Calculated properties

[DFT-HSE06] BaSrTi2O6 in #225: calculated band gap Eg = 3.31 eV [experimental value: Ba0.5Sr0.5TiO3 (alloy, Pm-3m): optical gap 3.2 eV (film, spin-coated at 8000 rpm on Si(100), annealed 850 C, reflectance Tauc plot)]
[r2SCANh] Ba2CdS3 in #62: calculated band gap Eg = 3.21 eV
[r2SCAN+D4] (SCl3)(BF4) in #2: calculated band gap Eg = 3.92 eV
[DFT-r2SCAN] SmRu2Si2 in #139 (remark: 4f levels left out): calculated band gap Eg = 0.00 eV
[DFT-r2SCAN] FeH2F5 in #15: calculated band gap Eg = 2.94 eV
[DFT-HSE06] SrB2O3F2 in #157: calculated band gap Eg = 8.83 eV
[DFT-r2SCAN] Cs3TaS4 in #36: calculated band gap Eg = 3.19 eV
[DFT-PBE] TlCrICl2 in #87: calculated band gap Eg = 0.91 eV
[DFT-HSE06] Tl2O in #166: calculated band gap Eg = 0.76 eV
[DFT-r2SCAN] LiMn2Rh5Sb2 in #160: calculated band gap Eg = 0.00 eV
[DFT-HSE06] HfO2 in #194: calculated band gap Eg = 6.43 eV [experimental value: HfO2 (phase not stated): band gap 5.8 eV (approximate value)]
[DFT-HSE06] LiNiF4 in P-421m: calculated band gap Eg = 3.63 eV
[DFT-r2SCAN] PbFCl-type SrBrF: calculated band gap Eg = 5.85 eV
[DFT-PBE] LiCu3HfS4 in #215: calculated band gap Eg = 1.77 eV
[DFT-r2SCAN] ScHf4N5 in #87: calculated band gap Eg = 0.00 eV
[r2SCAN+rVV10] PbNi3O6 in Cmcm: calculated band gap Eg = 0.51 eV
[r2SCAN+rVV10] TlSrI3 in #63: calculated band gap Eg = 3.68 eV
[r2SCAN+U] Na2CoGeO4 in #31: calculated band gap Eg = 2.04 eV
[DFT-HSE06] AgNbI6 in #20: calculated band gap Eg = 1.06 eV
[DFT-HSE06] LiZn(CO3)(OH) in #31: calculated band gap Eg = 5.82 eV
[DFT-HSE06] Rb2TcCl6 in #225: calculated band gap Eg = 3.13 eV
[DFT-HSE06] CsSrTeCl in #123: calculated band gap Eg = 2.73 eV
[DFT-PBE] Cs6PtI2 in #225: calculated band gap Eg = 0.00 eV
[DFT-HSE06] PdB2S4 in #12: calculated band gap Eg = 2.13 eV
[DFT-HSE06] vacancy-ordered double perovskite Cs2HfCl6: calculated band gap Eg = 5.53 eV [experimental value: optical gap 5.6 eV (powder, photoluminescence excitation maximum of the intrinsic 375 nm emission)]
[r2SCAN+rVV10] ordered Cs1.5Rb0.5Se in #26: calculated band gap Eg = 2.47 eV
[DFT-r2SCAN] SrLuAlO4 in #107: calculated band gap Eg = 4.44 eV
[r2SCAN+rVV10] BiTh2O5I in #129: calculated band gap Eg = 1.99 eV
[DFT-r2SCAN] ordered K0.2Li0.8Br in #9: calculated band gap Eg = 5.06 eV
[DFT-HSE06] Sr2ZnBi2 in #59: calculated band gap Eg = 0.00 eV
[DFT-r2SCAN] Zr2TcAl3 in #194: calculated band gap Eg = 0.00 eV
[DFT-HSE06] Rb2LiInBr6 in #225: calculated band gap Eg = 2.86 eV